{"formula": "AlB4N4P", "sg": "R3m, No. 160", "case": "+1.2% shear strain between [11-20] and [1-100]", "xc": "DFT-HSE06", "remark": "doubtful", "calculated direct band gap [eV]": 2.243}
{"formula": "elpasolite Cs2NaInCl6", "xc": "PBEsol+D4", "calculated direct band gap [eV]": 3.118, "measured": "optical gap = 4.9 eV (powder, UV-vis absorption)"}
{"formula": "Ag3TaSSe3", "sg": "R3m", "case": "-1.5% biaxial strain in the (0001) plane", "xc": "DD-RSH-CAM", "calculated direct band gap [eV]": 3.685}
{"formula": "Zr2Pt2GaSb", "sg": "I-42d, No. 122", "case": "at 2 GPa", "xc": "SCAN0", "calculated direct band gap [eV]": 2.279}